AsI3 (space group R-3)
functional: HSE06, corrected for spin-orbit coupling
calculated least direct gap: 3.00 eV

chalcopyrite CdGeP2 (space group I-42d)
functional: vdW-DF-cx
calculated least direct gap: 0.80 eV
experiment: band gap = 1.8 eV

NaCl-type lithium hydride, at the r²SCAN equilibrium geometry
functional: HISS
calculated least direct gap: 4.60 eV

caustic potash (space group P2_1/c, no. 14)
functional: HSEsol
calculated least direct gap: 5.64 eV

orthorhombic lanthanum rhodium oxide, at the r²SCAN equilibrium geometry
functional: HSE06 with spin-orbit coupling
calculated least direct gap: 2.12 eV
experiment: band gap = 1.6 eV (perovskite, approximate value)

GdCd4O(BO3)3 (space group Cm, no. 8)
functional: PBE0
calculated least direct gap: 4.49 eV

perovskite gadolinium scandium oxide
functional: RPBE
calculated least direct gap: 3.25 eV

sillenite-type bismuth silicon oxide, at the r²SCAN equilibrium geometry
functional: G0W0 from PBE
calculated least direct gap: 3.92 eV

NaYTe4O10 (space group P4_2/nbc, no. 133), at the r²SCAN equilibrium geometry
functional: LC-ωPBE
calculated least direct gap: 9.68 eV

foordite tin niobate, at the r²SCAN equilibrium geometry
functional: QSGW with the vertex
calculated least direct gap: 3.47 eV

disodium sulfite (space group P-3, no. 147)
functional: BLYP
calculated least direct gap: 5.11 eV

zinc monoxide
functional: PBE+D3
calculated least direct gap: 0.78 eV
experiment: band gap = 3.2 eV (bulk)

SrHI3O9 (space group P2_1/c, no. 14), at the r²SCAN equilibrium geometry
functional: DD-RSH-CAM with spin-orbit coupling
calculated least direct gap: 6.05 eV

RbBa2P5O15 (space group Pc), on the r2SCAN structure
functional: HSE06 hybrid DFT
calculated least direct gap: 7.18 eV

indium monoarsenide, r2SCAN+rVV10 optimized structure
functional: HSE06 with spin-orbit coupling
calculated least direct gap: 0.30 eV
experiment: band gap = 0.36 eV

lithium indium disulfide (space group Pna2_1, no. 33), at the r²SCAN equilibrium geometry
functional: QSGW with the vertex
calculated least direct gap: 4.09 eV
experiment: band gap = 3.72 eV (orthorhombic wurtzite-type (beta-NaFeO2 type), single crystal, 80 K, optical absorption edge)

Nd4InSbS9 (space group P4_32_12, no. 96)
functional: PBE0
remark: 4f levels left out
calculated least direct gap: 3.83 eV

CuSO4 (space group Pnma)
functional: HSE06 hybrid DFT
calculated least direct gap: 3.88 eV

cubic CsPbCl3 (space group Pm-3m), on the r2SCAN+rVV10 structure
functional: G0W0 from PBE
calculated least direct gap: 3.51 eV

BaHgSe2 (space group Pmc2_1, no. 26), r2SCAN+rVV10 optimized structure
functional: r2SCANh
calculated least direct gap: 1.67 eV
experiment: band gap = 1.56 eV (optical diffuse reflectance spectroscopy)

BaHgS2 (space group Pmc2_1, no. 26)
functional: optB86b-vdW
calculated least direct gap: 1.19 eV

marcasite-type OsAs2
functional: DFT (PBEsol)
calculated least direct gap: 0.91 eV

spinel CdSc2S4, at the r²SCAN equilibrium geometry
functional: G0W0 from HSE06
calculated least direct gap: 2.66 eV
experiment: optical gap = 2.3 eV (spinel, optical absorption)

stannite Cu2ZnGeSe4 (space group I-42m)
functional: r2SCAN meta-GGA
calculated least direct gap: 0.07 eV
experiment: Cu2ZnGeSe4 (I-4): band gap = 1.38 eV (powder, diffuse reflectance)